When Cs2TiF6 [Fm-3m] is calculated with r2SCAN + SOC, the r2SCAN gap with the coupling is 5.66 eV.
When VMgLiO4 [Cmcm] is calculated with r2SCAN + SOC, the r2SCAN gap with the coupling is 3.80 eV. As measured, it has a band gap of 3.43 eV (powder, UV-Vis diffuse reflectance).
When C24H24BN [I-42m] is calculated with r2SCAN + SOC, the r2SCAN gap with the coupling is 4.08 eV.
We ran r2SCAN + SOC on LaRbFr2F6 [Fm-3m] and found that its r2SCAN gap with the coupling is 6.16 eV.
We ran r2SCAN + SOC on Ta2BaN4 [Cc] and found that its r2SCAN gap with the coupling is 2.89 eV.
When Cu3Fr3As2 [R-3m] is calculated with r2SCAN + SOC, the r2SCAN gap with the coupling is 1.45 eV.
We ran r2SCAN + SOC on InNaCl3 [R3] and found that its r2SCAN gap with the coupling is 2.85 eV.
When IrRb2CsH6 [Fm-3m] is calculated with r2SCAN + SOC, the r2SCAN gap with the coupling is 3.40 eV.
When C6H16Cl2P2Sn [P-1] is calculated with r2SCAN + SOC, the r2SCAN gap with the coupling is 3.66 eV.
We ran r2SCAN + SOC on Ga2TlI3 [I4/mmm] and found that its r2SCAN gap with the coupling is 1.69 eV.
When C8H8N2OS [P-1] is calculated with r2SCAN + SOC, the r2SCAN gap with the coupling is 3.01 eV.
We ran r2SCAN + SOC on La2CaTe4 [P2/m] and found that its r2SCAN gap with the coupling is 0.92 eV.
We ran r2SCAN + SOC on C12H16Cl4N2O6Pd [P-1] and found that its r2SCAN gap with the coupling is 1.85 eV.
We ran r2SCAN + SOC on C14H11NO2 [P-1] and found that its r2SCAN gap with the coupling is 2.30 eV.
When InTeCl [P2_1/c] is calculated with r2SCAN + SOC, the r2SCAN gap with the coupling is 2.00 eV.
When CH4FrN3 [Pnma] is calculated with r2SCAN + SOC, the r2SCAN gap with the coupling is 4.32 eV.